Calculations on CuAu-ordered Ga2PAs (space group P-4m2) with r2SCAN+rVV10 yield a theoretical direct band gap of 1.563 eV. When GaP0.5As0.5 (alloy, F-43m) is measured, the smallest direct gap is 2.04 eV (polycrystal, 1e+17 carriers per cm³, 300 K, electroreflectance).

Calculations on zinc telluride (ZnTe) (space group F-43m, cubic) (+3.6% [110]/[001] shear strain) with hybrid DFT (HSE06) yield a theoretical direct band gap of 2.025 eV, a hole effective mass mh* harmonically averaged over directions of 0.252 mₑ, a strain-induced change in total energy of 3.758 meV per atom and a τ_shear of 1.151 GPa. Experiment gives unstrained ZnTe (F-43m) a hole mass of 0.6 m_e (300 K). Experiment gives unstrained ZnTe (cubic, F-43m) a band gap of 2.25 eV (300 K).

With hybrid DFT (HSE06), we obtain for CuBiTe3 (space group Cmc21) a theoretical direct band gap of 0.876 eV.

With DFT-PBEsol, we obtain for ThNa2Sb2 (space group P-3m1, trigonal) (+1.5% [1-100]/[11-20] shear strain) (remark: doubtful: the k-points may have missed a band edge, or a crossing of bands) a theoretical direct band gap of 1.111 eV.

With DFT (r2SCAN), we obtain for AgCs2SbF6 (space group Fm-3m, cubic) (same cell size and shape as Cs2KSbF6) a theoretical direct band gap of 3.374 eV.

Calculations on gallium chloride (GaCl3) (space group P21/c, monoclinic) (P = 8 GPa) with DFT (LDA) yield a theoretical direct band gap of 3.035 eV.

Calculations on Sn2STe (space group Amm2) with hybrid DFT (HSE06) yield a theoretical direct band gap of 0.747 eV and a median of the optical transition energies of 1.981 eV.

Calculations on PbC2O4 (space group C2/c) with hybrid DFT (HSE06) yield a theoretical direct band gap of 4.261 eV.

Calculations on ZnAl2O4 spinel (space group Fd-3m) (+1% uniaxial strain along [110], other dimensions held) with vdW-DF2 yield a theoretical direct band gap of 4.288 eV.

Calculations on stannite-type AZTS with M11 yield a theoretical direct band gap of 5.952 eV.

Calculations on plumbous oxide (PbO) (space group F-43m, cubic) with ωB97X yield a theoretical direct band gap of 5.164 eV. In experiments on PbO (P4/nmm), the smallest direct gap is 2.84 eV (300 K, optical absorption).

Calculations on Bi8O8Te3S (space group P4/mmm, tetragonal) with hybrid DFT (HSE06) (remark: doubtful) yield a theoretical direct band gap of 1.343 eV.